r²SCAN run on MgCdPb2O4 (Pm) finished: atomic volume = 18.3 Å^3/atom
MACE-MPA-0 (machine-learned potential) run on infinite-layer SrCuO2 finished: bulk modulus K = 109 GPa
optB88-vdW run on TaWSSe3 (P3m1), (0001) in-plane biaxial strain of +1.5% finished: atomic volume = 21.8 Å^3/atom
PBE run on fluorite-type SiO2 finished: atomic volume = 8.1 Å^3/atom [experiment: SiO2 (P3221): volume = 12.58 Å³/atom (298 K, diffraction)]
PBEsol+D3 run on MgSnO2 (P4mm), at 4 GPa finished: atomic volume = 15.0 Å^3/atom
PBEsol run on FeCoPd2 (Fm-3m) finished: density of states within about 0.2 eV of the Fermi energy = 1.571 states/eV per atom, mean Fermi speed = 2.157 10⁵ m/s, spin polarisation near the Fermi level = -87.15 %, maximum spin magnetic moment on a single atom = 3.067 Bohr magnetons
PBEsol run on ordered Cd0.5Zn0.5Se0.5Te0.5 (P3m1), +1.6% strain along [11-20], no Poisson relaxation finished: energy difference ΔE with respect to the unstrained lattice = 1.435 meV/atom, σ (uniaxial, tension positive) = 1.201 GPa
PBE+D3(BJ) run on W4S5Se3 (Pm) finished: crystallographic density Dx = 8.541 g/cc, average nearest-neighbor distance ⟨dNN⟩ = 2.437 Å, unit-cell edge length a = 5.536 Å, lattice constant b = 3.201 Å, c = 12.43 Å, conventional unit-cell parameter β = 90.51 °
GW (G0W0 from PBE) run on Al4Se3S (P3m1) finished: calculated band gap = 2.10 eV
rev-vdW-DF2 run on SnZnTe2 (Pmn21) finished: CBM effective mass = 0.14 m_0
PBE+D3(BJ) run on ordered In0.125Ga0.875Te0.375Se0.625 (P3m1) finished: lowest ω_opt(Γ) (< 0 if imaginary) = 12.26 cm-1
PBE+U run on Li4RuCo3O8 (R-3m) finished: formation energy from the elements = -1.72 eV atom⁻¹